DFT results

When BaNb3O6 (R3m) is measured, the volume is 13.19 Å³/atom (diffraction).
Task: estimate the GGA-PBE result for BaNb3O6 in R3m.
Answer: average volume per atom 13 Å3/atom

Q: What does GFN1-xTB (tight binding) give for MoSSe in P-6m2 (-1.5% uniaxial strain along [11-20])?
A: The average volume per atom is 19 Å3/atom.

Q: What does PET-OMAD-S+D3(BJ) (machine-learned potential) give for Hf2Zr2SnS10 in P-3m1 (-0.75% biaxial strain in the (0001) plane)?
A: The average volume per atom is 20 Å3/atom.

Q: What does CHGNet 0.3.0 (machine-learned potential) give for ordered Ga0.125Al0.875N in Cm, no. 8 (at 5 GPa)?
A: The average volume per atom is 10 Å3/atom.

Task: estimate the PBE+U result for Eu4ZrAl15 intermetallic in R-3m, no. 166.
Answer: average volume per atom 20 Å3/atom

Q: What does PET-MAD-S 1.6 (machine-learned potential) give for BaCaZr2O6 (barium calcium zirconium oxide) in P4/mmm, no. 123?
A: The average volume per atom is 14 Å3/atom.

Measurements on unstrained BaTiO3 (P4mm) find a volume of 12.86 Å³/atom (diffraction).
Task: estimate the GGA-PBE result for tetragonal BaTiO3 in P4mm (-3% uniaxial strain along [001]).
Answer: average volume per atom 13 Å3/atom

Q: What does GGA-PBEsol give for PbCd6HgSe8 (lead cadmium mercury selenide) in Pm, no. 6 ((001) in-plane biaxial strain of +1%)?
A: The average volume per atom is 30 Å3/atom.